First-principles data

Zr2NbVN4 (Pmm2) was studied in r2SCAN meta-GGA, where its electron-phonon coupling strength λ equals 0.611 and its electronic mean free path ℓ at room temperature equals 2.732 nm.
Within Stillinger-Weber (force field), 4H-ZnS (P63mc) (+2% uniaxial strain along [11-20], other dimensions held) is found to have an E(ε) − E(0) of 2.411 meV atom⁻¹ and a longitudinal stress in uniaxial tension (+) or compression (−) of 1.969 GPa.
Al2GaP2As (P3m1) (uniaxial strain ∥ [11-20]: -1%) was studied in DFT (PBEsol) (remark: without LO-TO splitting), where its maximum zone-center phonon frequency (no LO-TO splitting) equals 434 1/cm.
Within DFT-LDA, Li3BiS4 (I-42m) (remark: doubtful) is found to have a CBM effective mass of 0.69 m₀.
Ba2Sb2O5 (P2_1/c) was studied in DFT (PBEsol), where its wavenumber of the lowest-lying optical phonon at the Brillouin zone centre (negative if imaginary) equals 37.09 1/cm, its average high-frequency dielectric constant equals 5.301 and its long-wavelength index of refraction (isotropic average) equals 2.302.
Within HSE06 hybrid DFT, Ga2S2Te (I4_1md) is found to have a calculated bandgap of 3.06 eV.
Within DFT (PBEsol), AgTiB (Cmcm) (+1.2% equibiaxial strain in (100)) (remark: without LO-TO splitting) is found to have a maximum zone-center phonon frequency (no LO-TO splitting) of 812 1/cm.
Within MVS, Mg2HgZn2Se5 (R3m) is found to have a hole eff. mass (directional harmonic avg.) of 0.479 m₀.
WMoO4Cl4 (Pm) was studied in r²SCAN+rVV10 (remark: doubtful), where its hole eff. mass (directional harmonic avg.) equals 1.857 m₀.
AlGaNP (Cc) was studied in DFT (PBEsol), where its bulk modulus equals 127 GPa.
Ta2O5 (Pmmn) was studied in DSH, where its calculated bandgap equals 4.92 eV. When Ta2O5 (phase not stated) is measured, the band gap is 3.9 eV.
Within HSE12, V2HfSiC4 (P3m1) (same cell size and shape as HfCr2SiC4) is found to have a calculated bandgap of 0.00 eV.
GaMo2 (I4/mmm) was studied in TPSS, where its density of states within about 0.2 eV of the Fermi energy equals 0.866 states/eV per atom and its average electron speed at the Fermi level equals 3.234 10⁵ m/s.
double perovskite InKCs2F6 was studied in DFT (PBEsol), where its volume per atom equals 19.7 Å^3/atom.
Within EAM (force field), B11 TiAg (P4/nmm) is found to have a volume per atom of 17.7 Å^3/atom. Experimentally, TiAg (P4/mmm) has a volume of 17.17 Å³/atom (diffraction).
Ti2PtAl3 (R-3m) was studied in HSE06 hybrid DFT, where its density of states within about 0.2 eV of the Fermi energy equals 0.572 states/eV per atom, its Hill-averaged shear modulus G_H equals 103.1 GPa, its Young's modulus (Voigt–Reuss–Hill average) equals 252.2 GPa, its elastic stiffness constant C11 equals 269.6 GPa, its elastic stiffness constant C12 equals 69.79 GPa and its elastic stiffness constant C13 equals 91.75 GPa.
Within Stillinger-Weber (force field), Cd2Zn3SSe4 (R3m) (remark: without LO-TO splitting) is found to have a maximum zone-center phonon frequency (no LO-TO splitting) of 423 1/cm.
Within PBEsol+SOC, Zn2RhSc3 (P4/mmm) (same cell size and shape as Y3RhZn2) is found to have a density of states within about 0.2 eV of the Fermi energy of 0.830 states/eV per atom.
Within Stillinger-Weber (force field), HgZn6Se3Te4 (R3m) (remark: without LO-TO splitting) is found to have a maximum zone-center phonon frequency (no LO-TO splitting) of 315 1/cm.
Within r2SCAN meta-GGA, AlGa7 (Fm-3m) is found to have a heat of formation of 0.14 eV per atom.
Within r2SCAN meta-GGA, Ir2VMo (P4/mmm) is found to have a volume per atom of 14.2 Å^3/atom.
Sr4AsBiO (I4mm) was studied in r²SCAN+D3(BJ)-ATM, where its heat of formation equals -1.82 eV per atom.
Within optB88-vdW, Li3PTeSe3 (Cm) is found to have a wavenumber of the lowest-lying optical phonon at the Brillouin zone centre (negative if imaginary) of 32.87 1/cm.
Pd2Pt (Cmcm) (uniaxial strain ∥ [001]: -1.5%) was studied in r²SCAN-L, where its volume per atom equals 15.4 Å^3/atom.
Co2GaV (P4/mmm) was studied in r²SCAN+SOC, where its calculated bandgap equals 0.00 eV.
Within DFT (PBEsol), wurtzite BAs (P6_3mc) (at a pressure of 4 GPa) is found to have a calculated bandgap of 0.98 eV. As measured, BAs (cubic, F-43m) at ambient pressure has a band gap of 1.81 eV.
Ag2KRbSe2 (P-3m1) was studied in r2SCAN meta-GGA, where its wavenumber of the lowest-lying optical phonon at the Brillouin zone centre (negative if imaginary) equals 45.07 1/cm.
Within DFT (PBEsol), L12 PtFe3 (Pm-3m) (+2.4% equibiaxial strain in (110)) (remark: without LO-TO splitting) is found to have a maximum zone-center phonon frequency (no LO-TO splitting) of 283 1/cm.
AuK2F (R-3m) was studied in r²SCAN-L, where its heat of formation equals -1.51 eV per atom.
SnCuYSe2S (Cc) (+2.4% equibiaxial strain in (100)) was studied in HLE16, where its calculated bandgap equals 1.92 eV.
InYAgNaI6 (R3) (-2% equibiaxial strain in (0001)) was studied in MN15, where its calculated direct band gap equals 4.780 eV.
Within DFT-LDA, CuHfSi2 (P4/nmm) (remark: doubtful: it includes the strain energy of another functional's geometry) is found to have a heat of formation of -0.54 eV per atom.